Simulation summary

## L21 GaCo₂Fe, uniaxially strained by +1.5% along [111], zero transverse strain
SCAN+rVV10 results
magnetization M: 1.3 μB/atom
experiment: unstrained GaCo2Fe (Fm-3m): net moment 1.26 μB/atom

## Hf₄SrBa₃O₁₂ [Amm2, No. 38], +1.2% biaxial strain parallel to (001)
PBEsol results
volume per atom: 14 Å³/atom

## In₂PdZr [P4/mmm, No. 123]
vdW-DF3-opt1 results
volume per atom: 19 Å³/atom

## MgCa₂N₂ [C2/m, No. 12], +0.5% biaxial strain parallel to (001)
HSE06 results
distance from calcium to the furthest atom in its first coordination sphere: 3.041 Å
εzz (z normal to the (001) plane): -0.258 %

## SnHfSe₂Te₂ [P3̄m1, No. 164]
HSE06+D3(BJ) results
bulk elastic modulus: 40 GPa

## Co₂SbAsS₂ [P2₁, No. 4]
LDA results
theoretical minimum direct band gap: 0.596 eV

## Hg₂CdSTe₂ [C222, No. 21]
Stillinger-Weber (force field) results
remark: doubtful: it relaxed to a cell whose proportions differ from the given one's by over 8%
lowest optical phonon frequency at Γ (imaginary shown as negative): 30.27 cm⁻¹

## Y₄PAsBiSb [P2/m, No. 10]
MACE-MPA-0 (machine-learned potential) results
lowest optical phonon frequency at Γ (imaginary shown as negative): 61.54 cm⁻¹

## Ga₄NAs₃ [Pmm2, No. 25]
HSE06 results
remark: without LO-TO splitting
highest-frequency Γ mode without LO–TO splitting: 555 cm⁻¹

## BaB2HfO6 [R-3c]
r2SCAN results
lowest optical phonon frequency at Γ (imaginary shown as negative): 49.11 cm⁻¹
⟨ε∞⟩: 3.196
isotropically averaged refractive index n(λ → ∞): 1.788
optical birefringence (extraordinary minus ordinary): -0.130

## zirconium carbosulfide [R3m, No. 160]
OFR2 results
ΔEf: -1.5 eV atom⁻¹

## TaTl₂KO₄ [Cm, No. 8]
SevenNet-0 (machine-learned potential) results
ΔEf: -1.9 eV atom⁻¹

## Sn2CN4 [Aea2], +2.4% uniaxial strain along [001]
r2SCAN results
strain energy Es: 2.982 meV atom⁻¹
uniaxial stress σ (positive in tension): 2.120 GPa

## ordered Mo₀.₅W₀.₅O₃ [Pma2, No. 28]
PET-OMAD-S (machine-learned potential) results
highest zone-center phonon frequency of the computed cell: 1008 cm⁻¹

## magnesium selenide [R3m, No. 160]
HSE12 results
theoretical minimum direct band gap: 3.961 eV
experiment: MgSe (zinc blende, F-43m): band gap 4.05 eV (300 K)

## AgCsF₅ [C2/m, No. 12]
PBEsol results
lattice constant b: 4.214 Å
lattice constant c: 6.750 Å
crystallographic density Dx: 4.426 g/cm^3
avg. NN distance rNN: 2.117 Å
β angle of the conventional unit cell: 126.6 degrees

## Pb₂NaKBr₆ [R3, No. 146]
LAK results
remark: doubtful: it includes the strain energy of another functional's geometry
ΔEf: -1.6 eV atom⁻¹

## ZrIr2Pt [P4/mmm]
r2SCAN+rVV10 results
mean density of states in a window of roughly ±0.2 eV centred on EF: 0.420 states/eV per atom
average vF: 6.350 10⁵ m/s

## GeSn6C [P3m1]
v2-sregTM results
theoretical energy band gap: 0.0 eV

## Li2AgSO4F [P-42m]
BLYP results
volume per atom: 13 Å³/atom

## CoMoVTi [Imm2, No. 44]
PBEsol results
volume per atom: 13 Å³/atom

## LaGa2AlSb4 [C2/m]
PBEsol results
remark: without LO-TO splitting
highest-frequency Γ mode without LO–TO splitting: 193 cm⁻¹

## rock-salt calcium telluride, -3.6% biaxial strain parallel to (001)
PBEsol+D3(BJ) results
strain energy Es: 34.21 meV atom⁻¹
mean biaxial stress (tension positive): -5.476 GPa

## cubic perovskite barium ruthenate
HSE06 results
remark: doubtful; without LO-TO splitting
highest-frequency Γ mode without LO–TO splitting: 475 cm⁻¹
experiment: BaRuO3 (9-layer polytype, R-3m): highest zone-centre phonon 625 cm⁻¹ (single crystal, 300 K, Raman scattering)

## Ga₃InAsSb₃ [P3m1, No. 156]
r2SCAN results
ΔEf: -0.2 eV atom⁻¹

## Sr2CaLaIr [P4/mmm]
PET-MAD-S 1.6 (machine-learned potential) results
remark: without LO-TO splitting
highest-frequency Γ mode without LO–TO splitting: 150 cm⁻¹

## VNi2Zn [P4/mmm]
HSE06 results
remark: without LO-TO splitting
highest-frequency Γ mode without LO–TO splitting: 305 cm⁻¹

## Ca3MgPBiI2 [Pm]
PBEsol results
bulk elastic modulus: 29 GPa

## ZrKCsF₆ [P312, No. 149]
HSEsol results
theoretical energy band gap: 8.9 eV

## CuPtAsS₂ [Cmc2₁, No. 36]
r2SCAN results
mean density of states in a window of roughly ±0.2 eV centred on EF: 0.067 states/eV per atom

## ZrYTe [P4/nmm, No. 129], fixed ScZrTe cell
mBEEF results
mean density of states in a window of roughly ±0.2 eV centred on EF: 0.506 states/eV per atom

## wurtzite MgTe [P63mc], -1.5% biaxial strain in the (0001) plane
r2SCAN results
remark: without LO-TO splitting
highest-frequency Γ mode without LO–TO splitting: 273 cm⁻¹